DFT results

compound & space group & case & lab value & theory & remark & CBM depth below vacuum [eV] \\
\hline
beta-NaFeO2-type MgSiN₂ & - & (100) surface plane, 10.6 Å thin film & - & GGA-PBEsol & - & 2.61 \\
trigonal AlB₂P₃ & P3m1 & (11-20) surface plane, 6.8 Å thin film & - & GGA-PBE & - & 4.68 \\
rutile SnO₂ & - & (100) surface plane, 7.2 Å thin film & SnO2 (P42/mnm): electron affinity 4.3 eV & HSE06@PBE & - & 6.32 \\
Ga2Al2N3P & P3m1 & (11-20) surface, 5.0 Å film & - & GGA-PBE & - & 4.01 \\
orthorhombic SiO₂ & Pna2₁ & (100) surface plane, 5.1 Å thin film & SiO2 (amorphous): electron affinity 0.9 eV (298 K) & HSE06@PBE & - & 2.26 \\
tetragonal HfTiO₄ & I-4m2 & (100) surface plane, 7.8 Å thin film & - & GGA-PBE & - & 3.73 \\
TiO₂(B) & - & (110) surface plane, 7.2 Å thin film & TiO2 (phase not stated): electron affinity 4.8 eV (single crystal, (110) face, derived from measured work function minus bulk Fermi level depth, UPS and conductivity) & HSEsol & - & 4.10 \\
rhombohedral Bi₂Te₃ & R-3m & two-dimensional structure, 2L & Bi2Te3 (R-3m): electron affinity 5.2 eV & PBEsol+D3(BJ) & - & 4.29 \\
LiCl & - & (110) surface slab, approximately 7 Å thick, with Ag on the outermost Li sites & - & r²SCAN & - & 3.71 \\
Sc5AlN6 & C2/m & (100) surface, 6.6 Å film & - & r²SCAN & - & 2.51 \\
orthorhombic GeSiO₄ & Pmn2₁ & (010) surface plane, 8.7 Å thin film & - & HSE06@PBE & - & 4.70 \\
Bi₂InSbTe₆ & - & two-dimensional structure & - & LAK & doubtful & 4.35 \\
monoclinic W₂S₃Se & Cm & two-dimensional structure, 3L & - & HSE06@PBE & doubtful & 4.49 \\
ferroelectric NaNO₂ & - & (100) surface plane, 5.3 Å thin film & - & r²SCAN & - & 2.95 \\
cubic ZnO & F-43m & (110) surface plane, 9.7 Å thin film & ZnO (P63mc): electron affinity 4.2 eV & LDA & - & 5.13 \\
alpha-Sn & - & (110) surface plane, 9.4 Å thick hydrogen-passivated film & - & WC & - & 4.02 \\
Si5GeP6 & - & sheet & - & r²SCAN & doubtful: the result may have an error that comes from the set-up or the analysis & 3.94 \\
monoclinic Ge₂ScSbTe₅ & Cm & (010) surface plane, 5.9 Å thin film & - & GGA-PBEsol & - & 3.68 \\
monoclinic Sn₂AsPCl₂ & Pm & two-dimensional structure, 1-layer & - & SCAN & doubtful & 4.12 \\
tetragonal scheelite BiVO4 & I41/a & (001) surface, 8.7 Å film & - & GGA-PBE & - & 4.97 \\
wurtzite MgTe & P63mc & (10-10) surface, 7.9 Å film & - & HSE06@PBE & - & 3.04 \\
trigonal In₂SeS & P3m1 & two-dimensional structure, 2L & - & PBEsol+D3(BJ) & - & 4.72 \\
rock-salt CaTe & - & (001) surface plane, 9.4 Å thin film & CaTe (Fm-3m): electron affinity 3.53 eV (temperature dependence of conductivity and thermionic emission) & PBEsol+D3(BJ) & - & 2.99 \\
tetragonal ZrGeO₄ & I4₁/a & (001) surface plane, 10.7 Å thin film & - & GGA-PBE & - & 3.87 \\
HfTeS & - & two-dimensional structure & - & GGA-PBE & - & 4.84 \\
tetragonal Bi₂OSe₂ & P4/nmm & (100) surface plane, 8.1 Å thin film & - & r²SCAN & - & 4.42 \\
KNO₃ phase IV & - & (010) surface plane, 7.9 Å thin film & - & LDA & - & 4.01 \\
rhombohedral Sb₂STe₂ & R3m & two-dimensional structure, 3L & - & PBE+D3(BJ) & doubtful & 3.94 \\
monoclinic ZrSn₂Se₆ & C2/m & two-dimensional structure, 1-layer & - & r2SCAN+rVV10 & - & 5.66 \\
monoclinic GaAlN₂ & Cm & (010) surface plane, 6.3 Å thin film & - & HSE06@PBE & - & 3.30 \\
orthorhombic BaSr₄O₅ & Immm & (010) surface plane, 7.8 Å thin film & - & GGA-PBE & - & 1.11 \\
Al2BN3 & Cmc21 & (100) surface, 8.9 Å film & - & GGA-PBE & - & 2.17 \\